barium orthotitanate in P21/c, #14
functional: r2SCAN meta-GGA
E_form: -3.3 eV per atom
experimental value: formation enthalpy = -2243 kJ/mol

LiSrAlF6 in P-31c
functional: r2SCAN meta-GGA
volume: 13 Å³ per atom

IrAs3 in Im-3
functional: B3LYP
bulk modulus K: 128 GPa
experimental value: bulk modulus = 150 GPa (skutterudite)

marcasite-type RuAs2 in Pnnm
functional: GGA-PBEsol
unit cell dimension a: 5.429 Å
b-axis lattice constant: 6.168 Å
unit cell dimension c: 2.967 Å
experimental value: a = 5.428, b = 6.183, c = 2.969 Å (diffraction, on the paper's own axes)